Computed values

Task: estimate the DFT-PBE result for K3(CO3)F in R-3c.
Answer: formation energy -2.0 eV atom⁻¹

Task: estimate the DFT (r2SCAN) result for RaTi2As2O in P4/mmm.
Answer: formation energy -1.8 eV atom⁻¹

Q: What does r2SCAN+U give for NaTl2VCl6 in C2/m?
A: The formation energy is -1.5 eV atom⁻¹.

Q: What does DFT (r2SCAN) give for Sr4Zn3Ga5 in P-6m2?
A: The formation energy is -0.4 eV atom⁻¹.

Q: What does rev-vdW-DF2 give for TlBiSI2 in P2_1/m?
A: The formation energy is -0.5 eV atom⁻¹.

Q: What does DFT (r2SCAN) give for Zn3CrS4 in P-43m?
A: The formation energy is -0.8 eV atom⁻¹.

Task: estimate the DFT (r2SCAN) result for PtSc2MoO6 in Cmmm.
Answer: formation energy -2.5 eV atom⁻¹

Task: estimate the r2SCAN+U result for Ni2PdCl6 in C2/m.
Answer: formation energy -0.9 eV atom⁻¹

Q: What does DFT-PBE give for CeOs3B2 in P6/mmm?
A: The formation energy is -0.4 eV atom⁻¹.

Q: What does rev-vdW-DF2 give for Ta3I4Cl3 in Pa-3?
A: The formation energy is -0.9 eV atom⁻¹.

Q: What does DFT (r2SCAN) give for Bi4(Te2O10)(IO3)2Cl2 in Cc?
A: The formation energy is -1.0 eV atom⁻¹.

Task: estimate the DFT-PBE result for Sc6AlSn in P-6m2.
Answer: formation energy -0.4 eV atom⁻¹

Q: What does hybrid DFT (HSE06) give for Li2BaMg(PO4)2 in P-3?
A: The formation energy is -2.7 eV atom⁻¹.

Task: estimate the r2SCAN+rVV10 result for Na3AgAu2Bi2 in C2/m.
Answer: formation energy -0.3 eV atom⁻¹

Q: What does r2SCAN+rVV10 give for RhRuF6 in R-3?
A: The formation energy is -1.9 eV atom⁻¹.

Q: What does DFT-PBE give for Fe2Sn3Sb in Fmm2?
A: The formation energy is 0.1 eV atom⁻¹.

Task: estimate the r2SCAN+rVV10 result for Lu3SeSF5 in P6_3mc.
Answer: formation energy -3.6 eV atom⁻¹

Task: estimate the DFT (r2SCAN) result for Ta2Ni9Zn in I4/mmm.
Answer: formation energy -0.3 eV atom⁻¹

Q: What does HSE06+D3 give for AlSeBr in Pnnm?
A: The formation energy is -1.1 eV atom⁻¹.

Task: estimate the DFT (r2SCAN) result for Cu2MnSiS4 in Pmn2_1.
Answer: formation energy -0.7 eV atom⁻¹

Task: estimate the DFT (r2SCAN) result for TbAuIn in P-62m.
Answer: formation energy -0.9 eV atom⁻¹

Q: What does DFT (r2SCAN) give for PaAsTe in P4/nmm?
A: The formation energy is -1.0 eV atom⁻¹.

Task: estimate the DFT-PBE result for IrPSe in Pca2_1.
Answer: formation energy -0.7 eV atom⁻¹

Q: What does HSEsol give for KSc2InTe4 in P2/m?
A: The formation energy is -1.2 eV atom⁻¹.

Task: estimate the DFT (r2SCAN) result for NaBF4 in P3_121.
Answer: formation energy -3.2 eV atom⁻¹
When NaBF4 (Cmcm) is measured, the formation enthalpy is -1845 kJ/mol (298 K, Kubaschewski's thermochemical tables).

Task: estimate the r2SCAN+U result for Mn2VO4 in Imma.
Answer: formation energy -2.2 eV atom⁻¹

Task: estimate the DFT (r2SCAN) result for CaLa2MgAl2 in Amm2.
Answer: formation energy -0.3 eV atom⁻¹

Task: estimate the DFT-PBE result for CuReO4 in I-4.
Answer: formation energy -1.4 eV atom⁻¹

Q: What does DFT (r2SCAN) give for Rb3Mn4Fe2Sb6 in C2/m?
A: The formation energy is -0.3 eV atom⁻¹.

Q: What does r2SCAN+rVV10 give for CsHg2 in Imma?
A: The formation energy is -0.3 eV atom⁻¹.

Q: What does r2SCAN+rVV10 give for CsMn4P3 in P4/mmm?
A: The formation energy is -0.7 eV atom⁻¹.

Task: estimate the DFT (r2SCAN) result for GaIrO4 in Cmmm.
Answer: formation energy -1.3 eV atom⁻¹